Simulation summary

| Crystal | Space group | experiment | Theory | Remark | Formation enthalpy [eV per atom] |
|---|---|---|---|---|---|
| hexagonal DyCuGe | #186 | - | LAK | - | -0.68 |
| monoclinic Cs2ZnGe3S8 | #14 | - | PBEsol | it relaxed far from the starting structure | -0.74 |
| cubic CeIr2 | #227 | - | HSE06+D3 | - | -0.73 |
| tetragonal CeCu2Si2 | #139 | - | HSE06 | - | -0.65 |
| monoclinic Bi2CdS4 | #12 | - | vdW-DF-cx | - | -0.48 |
| CdI2-type MgI2 | P-3m1 | formation enthalpy = -364 kJ/mol (298 K) | LDA | - | -1.07 |
| chalcopyrite copper thiogallate | - | - | r2SCAN-L | - | -0.67 |
| BiMg2VO6 | Pnma | - | RPBE | - | -2.16 |
| L12 FePd3 | Pm-3m | formation enthalpy = -63.99 kJ/mol (high-temperature direct synthesis calorimetry) | PBEsol | - | -0.08 |
| orthorhombic Ba3Er2P4S16 | #60 | - | PBEsol | - | -1.22 |
| orthorhombic LuNi | #62 | formation enthalpy = -95 kJ/mol (give or take 0.023, by high-temperature direct synthesis calorimetry) | r2SCAN | - | -0.44 |
| orthorhombic Cs2ZnGe3Se8 | #19 | - | HSE06+D3 | - | -0.76 |